DFT results

formula; space group; system; experiment; functional; remark; calculated band gap [eV]
Ga3AlSbAs3; Pm, no. 6; -; -; DFT (LDA); doubtful: the gap is so narrow that the bands may be crossed or inverted; 0.06
L10 VRh; -; -; -; DFT-r2SCAN; -; 0.00
TiAl; Cm, no. 8; -; TiAl (phase not stated): band gap = 0 eV (metallic, no gap); DFT-r2SCAN; -; 0.00
FrCsAt2; P4/mmm; +0.8% biaxial strain in the (001) plane; -; HLE17; -; 3.93
TiCu2Al; F-43m, no. 216; -; -; DFT-HSE06; -; 0.00
MgHg2Zn3S6; P3m1, no. 156; at 1.5 GPa; -; GW (G0W0@HSE06); -; 2.22
In2Al2NP3; Pmm2, no. 25; -1.5% uniaxial strain along [010]; -; r2SCAN+SOC; -; 0.48
GaAl3N4; P-4m2; -; Al0.75Ga0.25N (alloy, wurtzite, P63mc): band gap = 5.25 eV (film, 300 K, deep-UV photoluminescence); DFT-HSE06; -; 4.48
AgNiIn2Bi2; F222, no. 22; -; -; PBEsol+DMFT; -; 0.00
Sr3Lu2Ag2O5Se2; I4/mmm, no. 139; on the lattice of Sr3Sc2Ag2O5Se2; -; DD-RSH-CAM; -; 3.02
GaWCN; P3m1, no. 156; -; -; DFT-HSE06; -; 0.00
Ba3SrC8; C2; -; -; DD-RSH-CAM+SOC; -; 4.83